Calculated properties

Calculations on half-Heusler HfIrAs with GGA-PBE yield a ΔEf of -0.86 eV/atom. Calculations on C2 N4 S2 [C2/m] with r2SCAN+D4 yield a ΔEf of 0.36 eV/atom. Calculations on Gd1 Si1 Zn1 [P6̄m2] with GGA-PBE yield a ΔEf of -0.63 eV/atom. With GGA-PBE, we obtain for ordered In₀.₅Al₀.₅S [Fdd2] a ΔEf of -0.76 eV/atom. Calculations on H6 Th1 Ti2 [R3̄m] with r²SCAN yield a ΔEf of -0.56 eV/atom. With r2SCAN+rVV10, we obtain for Ag2 Ba1 C4 [P4/mmm] a ΔEf of 0.54 eV/atom. With GGA-PBE, we obtain for LaCo2Ni2B4 [P-4] a ΔEf of -0.41 eV/atom. When Ga3 Sc5 (P63/mcm) is measured, the formation enthalpy is -475 kJ/mol (give or take 0.021, by high-temperature direct synthesis calorimetry). Calculations on Ga3 Sc5 [I4/mcm] with r²SCAN yield a ΔEf of -0.59 eV/atom. Calculations on NaCuCo2O4 [P-3m1] with r2SCANh yield a ΔEf of -1.40 eV/atom. With r2SCAN+rVV10, we obtain for H2 O5 Si2 Zr1 [C2] a ΔEf of -2.34 eV/atom. Calculations on ScFe6Ga6 [Immm] with GGA-PBE yield a ΔEf of -0.31 eV/atom. Calculations on ordered Ba₀.₅Sr₁.₅PBr [Cm] with r²SCAN yield a ΔEf of -1.83 eV/atom. Calculations on Fe4CuP [P-3m1] with r²SCAN yield a ΔEf of -0.01 eV/atom. With r²SCAN, we obtain for In5 Np1 Rh1 [P4/mmm] a ΔEf of -0.47 eV/atom. With r²SCAN, we obtain for TiNbNi6 [P63/mmc] a ΔEf of -0.33 eV/atom. With r2SCAN+rVV10, we obtain for Ag1 K1 Se1 [P6̄m2] a ΔEf of -0.79 eV/atom. Calculations on B1 Re2 V1 [Cmcm] with r²SCAN yield a ΔEf of -0.41 eV/atom. Calculations on Bi1 Rh1 Th1 [F4̄3m] with r2SCAN+rVV10 yield a ΔEf of -0.96 eV/atom. With r²SCAN, we obtain for ordered Rb₀.₅Na₀.₅CuSe₂ [P4/m] a ΔEf of -0.62 eV/atom. With GGA-PBE, we obtain for B3 C1 Nb2 Ta2 [Cmcm] a ΔEf of -0.74 eV/atom. With r²SCAN, we obtain for Bi2 Ni1 Pd2 [P6̄m2] a ΔEf of -0.10 eV/atom. Calculations on Cu1 Ge2 La1 Mn1 [I4̄m2] with r²SCAN yield a ΔEf of -0.61 eV/atom. With r²SCAN, we obtain for Al4 Ga2 Ti3 Zn1 [Cmmm] a ΔEf of -0.45 eV/atom. Calculations on ordered Rb₀.₂Na₀.₈Br [I4̄] with r2SCAN+rVV10 yield a ΔEf of -1.70 eV/atom.